Computed values

* In2Te [P-3m1], interstitial P: r2SCAN+rVV10 binding energy of a single interstitial P atom -0.98 eV, relaxation volume of one P interstitial 40.0 Å3, difference in total cell magnetic moment (with minus without one interstitial P atom) 0.00 μ_B
* ZrIn (100) [P4/mmm]: r2SCAN+rVV10 surface energy γ 1.8 J/m2
* Ti3Pt [Pm-3n], (210) surface: r2SCAN meta-GGA E_ads(F) from r2SCAN -3.09 eV
* Cu2CdIn2Se5 (010) [Cm]: r2SCAN+rVV10 surface energy γ 0.6 J/m2
* Ir2AlGe2 (01-11) [P-3m1]: r2SCAN meta-GGA surface energy γ 1.1 J/m2
* Sc6GeTe5 [C2/m]: r2SCAN+rVV10 V/N 25 Å^3/atom
* rock-salt TiC [Fm-3m], non-spin-polarized: r2SCAN+rVV10 V/N 10 Å^3/atom; vs experiment: TiC (Fm-3m): volume = 10.13 Å³/atom (diffraction)
* half-Heusler YNiSb: r2SCAN meta-GGA B0 98 GPa